{"formula": "LiCuI2", "sg": "Pmn21, #31", "xc": "r²SCAN", "remark": "doubtful: it includes the strain energy of another functional's geometry", "formation energy [eV/atom]": -0.89}
{"formula": "ScGaAl2O6", "sg": "Pm, #6", "xc": "GGA-PBEsol", "calculated smallest direct gap [eV]": 3.454}
{"formula": "B6NP3Sb2", "sg": "P3m1, #156", "xc": "r²SCAN", "density [g/cm³]": 4.454, "mean distance to the nearest neighbour [Å]": 1.930, "lattice constant a [Å]": 3.326, "lattice constant c [Å]": 16.17, "mean distance from the B site to its first shell of neighbours [Å]": 2.035}
{"formula": "Ni5Au2", "sg": "C2/m, #12", "case": "-1% biaxial strain in the (001) plane", "xc": "GGA-PBE", "volume [Å³/atom]": 12.8}
{"formula": "Ti3NiSi4", "sg": "Pm", "case": "-1.5% uniaxial strain along [001]", "xc": "GGA-PBE", "longest distance from Ti to its first shell of neighbours [Å]": 3.360, "mean transverse strain [%]": 0.551}
{"formula": "Ga2AlP3", "sg": "P3m1", "xc": "LDA", "lowest optical phonon at the zone centre (negative if imaginary) [cm⁻¹]": 72.15}
{"formula": "L10 AuAg", "sg": "P4/mmm", "xc": "WC", "volume [Å³/atom]": 16.9}
{"formula": "AgAlO2", "sg": "R3m, #160", "case": "at 4.5 GPa", "xc": "RPBE+D3+SOC", "electron effective mass [m_e]": 0.33}
{"formula": "WMoTe4", "case": "sheet, +4% biaxial strain in its plane", "xc": "GGA-PBEsol", "mean distance to the nearest neighbour [Å]": 2.739, "height between the outermost atoms [Å]": 4.034, "shortest distance from W to its first shell of neighbours [Å]": 2.693, "longest distance from W to its first shell of neighbours [Å]": 2.942}
{"formula": "In2Ga2SSe3", "case": "ultrathin sheet, +4.8% biaxial strain in its plane", "xc": "PET-OMat-S (machine-learned potential)", "energy relative to the unstrained cell [meV/atom]": 32.11, "mean in-plane stress, positive in tension [N/m]": 2.908}
{"formula": "YScInN3", "sg": "Imm2, #44", "xc": "GGA-PBEsol", "electron effective mass [m_e]": 0.38}
{"formula": "Hf5TiN6", "sg": "P4/mmm, #123", "case": "+1% uniaxial strain along [100]", "xc": "AM05", "volume [Å³/atom]": 11.2}
{"formula": "PbNi3S4", "sg": "Pmmm, #47", "xc": "GGA-PBEsol", "volume [Å³/atom]": 18.4}
{"formula": "Nb2S3Se", "sg": "P3m1", "xc": "r2SCAN+D3(BJ)", "volume [Å³/atom]": 20.2}
{"formula": "Sn5S3Se7", "sg": "Cm", "xc": "LDA", "electron effective mass [m_e]": 0.27}
{"formula": "TiVO4", "sg": "I-4m2, #119", "case": "+2.25% biaxial strain in the (110) plane, other dimensions held", "xc": "GGA-PBE", "magnetic moment [μB/atom]": 0.17}
{"formula": "α-cristobalite SiO2", "sg": "P43212, #96", "case": "at 2.5 GPa", "xc": "GGA-PBEsol", "lattice constant a [Å]": 4.820, "lattice constant c [Å]": 6.588, "density [g/cm³]": 2.607, "mean distance to the nearest neighbour [Å]": 1.630, "shortest distance from Si to its first shell of neighbours [Å]": 1.630, "longest distance from Si to its first shell of neighbours [Å]": 1.632, "experiment": "SiO2 (low cristobalite, P41212) at ambient pressure: density = 2.3 g/cm³ (296 K); SiO2 (low cristobalite, P43212) at ambient pressure: a = 4.97, c = 6.93 Å"}
{"formula": "Tl3AsS3", "sg": "R3m", "case": "-2% biaxial strain in the (11-20) plane", "xc": "GGA-PBEsol", "lattice constant c [Å]": 6.835, "density [g/cm³]": 7.322, "mean distance to the nearest neighbour [Å]": 2.571, "shortest distance from As to its first shell of neighbours [Å]": 2.264, "longest distance from As to its first shell of neighbours [Å]": 2.270, "strain normal to the (11-20) plane [%]": 3.087, "experiment": "unstrained Tl3AsS3 (R3m): a = 9.57, c = 6.991 Å (diffraction); unstrained Tl3AsS3 (ellisite, R3m): density = 7.04 g/cm³ (X-ray density, X-ray diffraction)"}
{"formula": "BiTaO4", "sg": "Cmc21, #36", "xc": "GGA-PBE", "calculated smallest direct gap [eV]": 3.024, "experiment": "BiTaO4 (P-1): band gap = 2.77 eV (powder, UV-visible diffuse reflectance)"}
{"formula": "Sc2GeSiO7", "sg": "Cm, #8", "case": "+3% biaxial strain in the (001) plane", "xc": "GGA-PBEsol", "lattice constant a [Å]": 6.672, "lattice constant b [Å]": 8.871, "lattice constant c [Å]": 4.698, "density [g/cm³]": 3.720, "mean distance to the nearest neighbour [Å]": 1.762, "shortest distance from Ge to its first shell of neighbours [Å]": 1.741}
{"formula": "rock-salt GeC", "case": "+1.5% biaxial strain in the (001) plane", "xc": "PET-OMat-S (machine-learned potential)", "lowest optical phonon at the zone centre (negative if imaginary) [cm⁻¹]": -36.86}
{"formula": "AsAl3B2N6", "sg": "P3m1, #156", "case": "at 1.5 GPa", "xc": "rev-vdW-DF2", "remark": "doubtful", "density of states within about 0.4 eV of the Fermi level [states/eV per atom]": 0.231}
{"formula": "sphalerite ZnSe", "xc": "PBE+D3", "Poisson's ratio (Hill average)": 0.308, "longitudinal speed of sound in a polycrystal [km/s]": 4.384, "transverse speed of sound in a polycrystal [km/s]": 2.308, "elastic Debye temperature [K]": 271.3, "experiment": "Poisson's ratio = 0.28 (sphalerite, CVD material), longitudinal speed of sound = 4.27 km/s (298 K), transverse speed of sound = 2.46 km/s, Debye temperature = 270 K (calorimetric, T to 0 limit, from fit to heat capacity data)"}
{"formula": "AlGaPAs", "sg": "Pm, #6", "xc": "GGA-PBEsol", "lattice constant a [Å]": 5.553, "lattice constant b [Å]": 3.933, "lattice constant c [Å]": 7.868, "density [g/cm³]": 3.916, "mean distance to the nearest neighbour [Å]": 2.383, "β of the conventional cell [°]": 90.00}